Calculated properties

| compound | space group | system | functional | remark | highest Γ-point phonon frequency [cm^-1] | experiment |
|---|---|---|---|---|---|---|
| ordered Hg₀.₅Zn₀.₅Te | I4̄2d | at 1.5 GPa | HSE06 | without LO-TO splitting | 187 | - |
| Pb3CdS2Se2 | R3m | +3.6% shear strain between [11-20] and [1-100] | PET-MAD-S 1.6 (machine-learned potential) | without LO-TO splitting | 243 | - |
| Al₂ScN₃ | P6̄m2 | -0.75% uniaxial strain along [1-100] | r2SCAN | without LO-TO splitting | 799 | - |
| Ag₃CuNi | Cm | at 4 GPa | r2SCAN | without LO-TO splitting | 210 | - |
| BiIr₂Ti₂Sb | P4̄m2 | on the lattice of Hf2Ir2BiSb | optB88-vdW | without LO-TO splitting | 222 | - |
| GaSr₅ | P4/mmm | - | MACE-MPA-0 (machine-learned potential) | without LO-TO splitting | 111 | - |
| AgFrF₅ | C2/m | - | HISS | without LO-TO splitting | 642 | - |
| Sn₂Se₃ | R3̄m | - | r²SCAN+rVV10 | without LO-TO splitting | 215 | - |
| 3R-WS2 | R3m | -2.4% uniaxial strain along [1-100], other dimensions held | rVV10 | without LO-TO splitting | 418 | unstrained WS2 (P63/mmc): highest zone-centre phonon = 438.3 cm⁻¹ (powder, 300 K, infrared reflectance) |
| Co₃Ni₂ | R3̄m | - | r2SCAN | without LO-TO splitting | 287 | - |
| In₄N₃P | P3m1 | - | MACE-MPA-0 (machine-learned potential) | without LO-TO splitting | 522 | - |
| W₅Mo | C2/m | - | PET-OMat-S (machine-learned potential) | without LO-TO splitting | 245 | - |
| MgRbSb | P4/nmm | at 0.5 GPa | LDA | without LO-TO splitting | 268 | - |
| Mg₂SrP₂O₈ | P3̄ | - | r2SCAN | without LO-TO splitting | 1185 | - |
| Zn₃Hg₂STe₄ | R3m | on the lattice of Cd2Zn3STe4 | r2SCAN | doubtful: differences from other cells or methods may come from unequal k-meshes, smearings or other settings; without LO-TO splitting | 303 | - |
| Zn₃BeTeS₃ | R3m | - | PET-MAD-S 1.6 (machine-learned potential) | without LO-TO splitting | 494 | - |